## matlockite-type BaFI (P4/nmm)
DFT-PBEsol results
cell volume per atom: 28.1 Å³ per atom
observed: volume = 28.74 Å³/atom (diffraction)

## rutile TiO2 (P4_2/mnm)
SevenNet-0 (machine-learned potential) results
cell volume per atom: 10.7 Å³ per atom
observed: volume = 10.38 Å³/atom (diffraction)

## 3R-MoSSe
PBE+D3(BJ) results
cell volume per atom: 18.4 Å³ per atom

## CaCsCl3 (P6_3/mmc)
DFT-PBE results
cell volume per atom: 34.9 Å³ per atom